First-principles data

| compound | space group | case | method | result | experiment |
|---|---|---|---|---|---|
| ordered MgS0.5Te0.5 | #156 | (11-20) in-plane biaxial strain of +2.4%, no out-of-plane cell relaxation | PBE | lowest zone-centre optic mode frequency (negative when imaginary) 65.96 cm^-1 | - |
| BiTe | P-3m1 | +1.2% biaxial strain in the (0001) plane | LDA | average volume per atom 33.5 A^3/atom | unstrained BiTe (P-3m1): volume 33.94 Å³/atom (diffraction) |
| ordered Sc0.5Ga0.5BN2 | #111 | +0.8% strain applied along the [110] axis | SCAN | average volume per atom 9.0 A^3/atom | - |
| WMo7N8 | P-6m2 | +0.8% biaxial strain in the (0001) plane | PET-OMat-S (machine-learned potential) | average volume per atom 10.2 A^3/atom | - |
| Cu (copper) | - | - | PBEsol | bulk modulus 165 GPa | bulk modulus 142 GPa (isothermal) |
| cubic zirconium oxysulfide | - | - | MACE-MPA-0 (machine-learned potential) | polycrystalline longitudinal elastic wave velocity v_l 6.519 km/s; aggregate shear-wave velocity V_S 3.243 km/s; elastic Debye temperature θ_D 433.2 K | - |
| SrAl2TiO6 | #121 | - | LAK | calculated bandgap energy 1.81 eV | - |
| ordered In0.5Al0.5N | #156 | +1.5% (0001) biaxial strain | AM05 | calculated direct band gap 0.941 eV | In0.5Al0.5N (alloy, wurtzite, P63mc): optical gap 2.56 eV (film, sputtered on sapphire, degenerate n-type 10^20-10^21 cm-3, Burstein-Moss shifted) |
| LiAlH4 | P-43m | +1.5% biaxial strain in the (110) plane, other dimensions held | WC | calculated direct band gap 5.090 eV | - |
| ordered Si0.5Ge0.5 | #51 | -1% (010) biaxial strain | PBEsol | strain energy 2.509 meV per atom; half-trace of the in-plane stress tensor (compression negative) -1.853 GPa | - |
| CuAu-ordered GaP0.5As0.5 | - | (001) in-plane biaxial strain of -3%, no out-of-plane cell relaxation | GFN1-xTB (tight binding) | strain energy 19.58 meV per atom; half-trace of the in-plane stress tensor (compression negative) -4.870 GPa | - |
| MgAl2HfO6 | #123 | - | PBEsol | lowest zone-centre optic mode frequency (negative when imaginary) -219.9 cm^-1 | - |